Calculated properties

OFR2 gives CaNi3Si2 (P6/mmm) (-1% biaxial strain in the (10-10) plane) a computed band gap of 0.00 eV.
HSE06 hybrid DFT predicts that CsK2AsO4 (I-42m, tetragonal) (+0.5% axial strain in the [110] direction) has a computed band gap of 5.21 eV.
TM predicts that W3Mo2Ru3 (Pm, monoclinic) (15 GPa) has a computed band gap of 0.00 eV.
DFT-LDA gives CrCo6Sn (P4/mmm) a computed band gap of 0.00 eV.
HSE06 hybrid DFT predicts that ordered PbS0.2Se0.4Te0.4 (R3m, rhombohedral) has a computed band gap of 0.92 eV.
CAM-B3LYP predicts that wurtz-stannite MgCu2SiS4 (-0.75% biaxial strain parallel to (100)) has a computed band gap of 6.10 eV. In experiments on unstrained MgCu2SiS4 (Pmn21), the band gap is 3.2 eV (powder, UV/Vis/NIR diffuse reflectance).
DFT (PBEsol) predicts that Ga2Al4P3Sb3 (P-4m2, tetragonal) has a computed band gap of 0.40 eV.
HISS predicts that C6H4N2O4 (P21/c) (at 4.5 GPa) has a computed band gap of 3.34 eV.
r2SCAN meta-GGA gives ordered In0.5Ga0.5S0.5Te0.5 (Ima2, orthorhombic) (4.5 GPa) (remark: doubtful: the gap is so narrow that the bands may be crossed or inverted) a computed band gap of 0.10 eV.
GAM gives Pb2Cd2SnS5 (I4mm) (-1% biaxial strain in the (110) plane) a computed band gap of 0.38 eV.
HSE06 hybrid DFT predicts that Mg2LaTaO6 (R-3, rhombohedral) has a computed band gap of 5.90 eV.
BLYP predicts that CdInSbS (R3m, rhombohedral) has a computed band gap of 0.00 eV.